DFT results

tetragonal N3 Ti2 Zr1 in I4/mmm, (110) facet, 6.5-Å-thick slab by r²SCAN => density of states within about 0.2 eV of the Fermi level 0.375 states/eV per atom
hexagonal Ge3 N8 Si3 in P-6, C replacing N (C(N)) (next to 3 Ge), substitution level 1/16 by MACE-MPA-0+D3(BJ) (machine-learned potential) => substitution energy 2.48 eV
cesium hexafluorobismuthate, slab cut parallel to the (11-20) plane, ~8 Å thick by GGA-PBEsol => calculated smallest direct gap 3.445 eV
monoclinic Al1 As5 Ga3 In1 in Cm by PET-OMAD-S (machine-learned potential) => bulk modulus 61 GPa
orthorhombic lanthanum diantimonide in Cmce, (110) facet, 6.6-Å-thick slab by PET-OMat-S (machine-learned potential) => surface energy 0.63 J/m²
monoclinic As1 Ga2 P1 in C2 by r²SCAN => calculated widest gap near the Fermi level 1.359 eV, calculated gap between filled and empty levels 1.359 eV; vs measured: As1 Ga2 P1 (alloy, F-43m): band gap = 2.0 eV (300 K)
δ′-niobium nitride in P63/mmc, neutral vacant N site (Va(N)), 36-site supercell, μ_Nb at the Nb-rich limit by PET-MAD-S 1.6 (machine-learned potential) => formation energy -0.72 eV
monoclinic tricobalt tetraselenide in C2/m by GGA-PBEsol => lattice constant a 11.54 Å, lattice constant b 3.518 Å, lattice constant c 6.050 Å, density 7.640 g/cm³, mean distance to the nearest neighbour 2.344 Å, β of the conventional cell 119.3 °; vs measured: a = 12.1, b = 3.57, c = 6.18 Å (powder, diffraction, on the paper's own axes); Co3Se4 (bornhardtite, Fd-3m): density = 6.166 g/cm³ (calculated from X-ray cell)
Cd2HgS3 in P3m1 by PBEsol0 => calculated widest gap near the Fermi level 1.906 eV, calculated gap between filled and empty levels 1.906 eV
tetragonal Co1 Fe1 Te2 in P-4m2 by r²SCAN => calculated band gap 0.00 eV
trigonal Al1 B1 N2 in P3m1, (11-20) facet, 10.0-Å-thick slab by PBEsol+D3(BJ) => electron affinity 2.46 eV
TiMo3CN3 in P3m1 by r²SCAN => lattice constant a 2.874 Å, lattice constant c 11.32 Å
rhombohedral C2 Cr1 Ti1 in R-3m, (10-10) facet, 4.3-Å-thick slab by GGA-PBE (remark: doubtful) => density of states within about 0.2 eV of the Fermi level 0.784 states/eV per atom
trigonal As2 In1 Ti1 in P3m1, (11-20) facet, 6.3-Å-thick slab by GGA-PBE => magnetic moment 0.08 μB per atom
Si4GeC3 in P-43m, neutral C-on-Si antisite, 32-atom cell by PBE+D3(BJ) (remark: doubtful) => density of states within about 0.4 eV of the Fermi level 0.108 states/eV per atom
stishovite (SiO2) in P42/mnm by GGA-PBEsol => calculated widest gap near the Fermi level 5.438 eV, calculated gap between filled and empty levels 5.438 eV; vs measured: optical gap = 8.75 eV (single crystal, 290 K, optical absorption threshold)
Sr2ZrTiO6 in P4/mmm by SevenNet-0+D3(BJ) (machine-learned potential) => energy of mixing from SrTiO3 and SrZrO3 in the Pm-3m structure 16.97 meV/atom
trigonal Ag2 Ba1 S2 in P-3m1, (11-20) facet, 8.6-Å-thick slab by PBE0@PBE => ionization energy 5.14 eV
tetragonal Al2 As3 Ga1 in I-4m2, (100) facet, 6.0-Å-thick slab by LDA (remark: doubtful: it includes the strain energy of another functional's geometry) => surface energy 0.94 J/m²
trigonal S2 Se2 Ta1 W1 in P3m1, P replacing S (P(S)) (next to 3 W), substitution level 1/8 by PET-MAD-S 1.6 (machine-learned potential) (remark: doubtful: it includes the strain energy of another functional's geometry) => substitution energy 1.50 eV
rhombohedral As1 I1 Mg2 in R3m, (11-20) facet, 4.4-Å-thick slab by LDA => ionization energy 5.43 eV
cubic Cu2 In1 La1 in Fm-3m, neutral vacant La site (Va(La)), supercell size: 32 atoms by GGA-PBEsol => mean outward shift of the defect site's first shell of neighbours -0.767 Å, largest shift of a host atom 0.767 Å
cubic sodium hydride in Fm-3m by GGA-PBEsol => static dielectric constant 9.5
monoclinic Ge1 Ni1 Pd1 Si1 in P21, (001) facet, 5.6-Å-thick slab by r²SCAN => surface energy 0.91 J/m²